{"compound": "PPdSr", "space_group": "I41md", "system": "-1.5% [100] uniaxial strain", "method": "MACE-MPA-0 (machine-learned potential)", "remark": "without LO-TO splitting", "ω_max(Γ) [1/cm]": 251}
{"compound": "CuMo4Pt3", "space_group": "Amm2", "method": "PET-OMat-S (machine-learned potential)", "remark": "without LO-TO splitting", "ω_max(Γ) [1/cm]": 231}
{"compound": "In2GaAlP4", "space_group": "Cm", "system": "-3.6% biaxial strain in the (100) plane, other dimensions held", "method": "DFT (PBEsol)", "remark": "without LO-TO splitting", "ω_max(Γ) [1/cm]": 455}
{"compound": "ZrTe2", "space_group": "R-3m", "system": "+1% biaxial strain in the (0001) plane", "method": "HSE06+D3(BJ)", "remark": "without LO-TO splitting", "ω_max(Γ) [1/cm]": 231}
{"compound": "ordered Li2ZrSe1.5S1.5", "space_group": "Cm", "method": "PET-OMat-S+D3(BJ) (machine-learned potential)", "remark": "without LO-TO splitting", "ω_max(Γ) [1/cm]": 467}
{"compound": "potassium wolframate", "space_group": "Fd-3m", "method": "r2SCAN meta-GGA", "remark": "without LO-TO splitting", "ω_max(Γ) [1/cm]": 934, "measured": "K2WO4 (C2/m): highest zone-centre phonon 927 cm⁻¹ (powder, Raman spectroscopy)"}
{"compound": "Pb5Se6Sn", "space_group": "P-31m", "method": "optPBE-vdW", "remark": "without LO-TO splitting", "ω_max(Γ) [1/cm]": 141}
{"compound": "ordered Cd0.2Zn0.8S0.6Te0.4", "space_group": "R3m", "method": "Stillinger-Weber (force field)", "remark": "without LO-TO splitting", "ω_max(Γ) [1/cm]": 438}
{"compound": "ordered Ga0.5Al1.5PBi", "space_group": "R3m", "system": "under biaxial strain of +0.75% in the (0001) plane", "method": "MACE-MPA-0 (machine-learned potential)", "remark": "without LO-TO splitting", "ω_max(Γ) [1/cm]": 411}
{"compound": "Br4HfI2Rb2", "space_group": "C2/m", "system": "+1.2% [010] uniaxial strain", "method": "DFT (PBEsol)", "remark": "without LO-TO splitting", "ω_max(Γ) [1/cm]": 195}
{"compound": "disilver trioxide", "space_group": "Fdd2", "method": "r2SCAN meta-GGA", "remark": "without LO-TO splitting", "ω_max(Γ) [1/cm]": 578}
{"compound": "Ir2Ga3", "space_group": "P-3m1", "method": "PET-OMat-S (machine-learned potential)", "remark": "without LO-TO splitting", "ω_max(Γ) [1/cm]": 228}